Compound, Space group, Case, Method, Remark, Result, measured
MoNbPd4, Pmmm, -, DFT-HSE06, -, calculated band gap 0.00 eV, -
ZrRuI6, "P31m, #157", -, DD-r²SCANH, -, calculated min. direct gap 2.746 eV, -
Na2MnSnSTe3, "Cm, #8", -, DFT-r2SCAN, -, cell volume per atom 32.1 Å3/atom, -
ZrAgGa2, "P4/mmm, #123", -, vdW-DF3-opt1, -, average DOS within approximately ±0.2 eV of the Fermi level 0.362 states/eV per atom; ⟨vF⟩ 6.228 10⁵ m/s, -
TiNbGeC, "P-3m1, #164", -, DFT-PBEsol, -, cell volume per atom 13.6 Å3/atom, -
Ti4Cr4C3N, "I4mm, #107", -, MACE-MPA-0 (machine-learned potential), without LO-TO splitting, ω_max(Γ) 607 cm-1, -
Ca4MgTe2S3, "Imm2, #44", -, DFT-PBEsol, -, hole eff. mass (directional harmonic avg.) 0.376 m0; ω_max(Γ) of the simulation cell 307.0 cm-1, -
Ga3AlN3As, Pm, -1.2% biaxial strain in the (001) plane, DFT-r2SCAN, -, average DOS within approximately ±0.2 eV of the Fermi level 0.045 states/eV per atom; strain energy per atom 3.571 meV atom⁻¹; average in-plane stress (σxx + σyy)/2 (tensile > 0) -3.521 GPa, -
Pd7Ir, Fm-3m, -, HISS, -, calculated band gap 0.00 eV, -
SnGeSi8, Cm, -, SCAN, doubtful: it includes the strain energy of another functional's geometry, formation energy per atom 0.06 eV/atom, -
NbTa2W3, "P2/m, #10", -, DFT-PBEsol, -, bulk resistivity at room temperature 6.8 μΩ cm, -
Sr4HfGe3O12, "P-1, #2", in the Ca4HfGe3O12 lattice, GW (G₀W₀@HSE06), -, calculated band gap 5.84 eV, -
ZnTl2SnAs4, "I-42m, #121", in the ZnTl2SnP4 lattice, MACE-MPA-0 (machine-learned potential), -, lowest zone-centre optic mode frequency (negative when imaginary) 14.28 cm-1, -
AcCuF6, "C2/m, #12", 2.5 GPa, DFT-HSE06, -, unit-cell edge length a 6.132 Å; b 7.103 Å; c 4.690 Å; density ρ 6.749 g/cc; mean nearest-neighbour distance 1.963 Å; shortest bond length from Ac to its first coordination sphere 2.640 Å, -
Au3Pd2, I4/mmm, -, DFT (LDA), -, calculated band gap 0.00 eV, -
NbMo3, "P42/mmc, #131", -, PET-MAD-S 1.6 (machine-learned potential), without LO-TO splitting, ω_max(Γ) 291 cm-1, -
rock salt ZrN, -, +1.6% (110) biaxial strain, DFT-HSE06, -, average DOS within approximately ±0.2 eV of the Fermi level 0.284 states/eV per atom; ⟨vF⟩ 11.66 10⁵ m/s, -
rock-salt PbSe, Fm-3m, +2.25% shear strain between [110] and [001], evGW@r²SCAN, -, calculated band gap 0.68 eV, "unstrained PbSe (cubic, Fm-3m): band gap = 0.28 eV (direct)"
MgZn4SeTe4, "Imm2, #44", -1.2% [001] uniaxial strain, M06-SX, -, calculated band gap 2.40 eV, -
AgAlTe2, "Pmn21, #31", -1.6% (100) biaxial strain, DFT-PBEsol, -, cell volume per atom 29.7 Å3/atom, unstrained AgAlTe2 (I-42d): volume = 29.31 Å³/atom (diffraction)
BN, "P-6m2, #187", -, DFT-HSE06, -, calculated band gap 5.64 eV, optical gap = 6.04 eV (deep-UV cryogenic micro-photoluminescence of the exciton)
Na2LaBiS4, "P2/m, #10", "uniaxially strained by +1.5% along [100], zero transverse strain", DFT-r2SCAN, -, mean nearest-neighbour distance 2.887 Å; shortest bond length from La to its first coordination sphere 2.886 Å; longest La bond length in the first coordination shell 2.904 Å, -
LiSnAs, "P3m1, #156", -, vdW-DF-C09, -, lowest zone-centre optic mode frequency (negative when imaginary) 160.9 cm-1, -
PdNi2Ga, "P4/mmm, #123", "(110) in-plane biaxial strain of +1.6%, no out-of-plane cell relaxation", MS-PBEl, -, calculated band gap 0.00 eV, -
TiSn3S5Se3, P3m1, -, rVV10, -, B0 36 GPa, -
YC6, "R-3m, #166", in the CaC6 lattice, DFT (LDA), -, average DOS within approximately ±0.2 eV of the Fermi level 0.222 states/eV per atom, -
TiGeSi2O8, "Immm, #71", -1.6% (001) biaxial strain, DFT-r2SCAN, -, strain energy per atom 12.05 meV atom⁻¹; average in-plane stress (σxx + σyy)/2 (tensile > 0) -14.16 GPa, -
Al4NAs2Sb, "I-4, #82", -, DFT-HSE06, -, calculated min. direct gap 0.819 eV, -
HfNi2As2, "P-3m1, #164", -, vdW-DF-cx, -, cell volume per atom 16.0 Å3/atom, -
MgSiO3 post-perovskite, "Cmcm, #63", -, DFT-r2SCAN, -, density ρ 4.114 g/cc; mean nearest-neighbour distance 1.843 Å; unit-cell edge length a 2.684 Å; b 9.080 Å; c 6.650 Å; mean distance between the silicon site and the 6 closest atoms 1.800 Å, MgSiO3 (phase not stated): density = 3.16 g/cm³
K2AgAuH6, I4/mmm, -, MN15-L, doubtful, average electron effective mass 0.38 m0, -
3R-MoSSe, R3m, at 4 GPa, GFN1-xTB (tight binding), doubtful: it relaxed to a cell whose proportions differ from the given one's by over 8%; without LO-TO splitting, ω_max(Γ) 371 cm-1, "MoSSe (P3m1): highest zone-centre phonon = 442 cm⁻¹ (film, 1 layer, 10 K, Raman)"